Simulation summary

* MgB4 in Pnma: first-order quasi-harmonic phonons in HSE06 (with r²SCAN's k-mesh correction) fraction of the positive expansion contribution compensated by NTE modes (mode Grüneisen parameter γi < 0) at 300 K, calculated with HSE06 0.00 %, αa(300 K) from HSE06 -5.9 10⁻⁶/K, HSE06 αb at 300 K 4.9 10⁻⁶/K, axial TEC (1/c)(dc/dT) at 300 K from HSE06 18.3 10⁻⁶/K, CLTE in the direction of lowest expansion (HSE06, 300 K) -5.9 10⁻⁶/K, highest linear CTE in any direction at 300 K from HSE06 18.3 10⁻⁶/K
* chalcopyrite GaLiTe2: first-order quasi-harmonic phonons in HSE06 (with r²SCAN's k-mesh correction) fraction of the positive expansion contribution compensated by NTE modes (mode Grüneisen parameter γi < 0) at 300 K, calculated with HSE06 10 %, αa(300 K) from HSE06 19.1 10⁻⁶/K, HSE06 αb at 300 K 19.1 10⁻⁶/K, axial TEC (1/c)(dc/dT) at 300 K from HSE06 -1.7 10⁻⁶/K, CLTE in the direction of lowest expansion (HSE06, 300 K) -1.7 10⁻⁶/K, highest linear CTE in any direction at 300 K from HSE06 19.1 10⁻⁶/K [expt.: linear thermal expansion coefficient = 19.1 10⁻⁶/K (chalcopyrite, in the basal plane, 303 to 563 K, variable-temperature powder XRD), linear thermal expansion coefficient = -8.6 10⁻⁶/K (chalcopyrite, along c, 303 to 563 K, variable-temperature powder XRD)]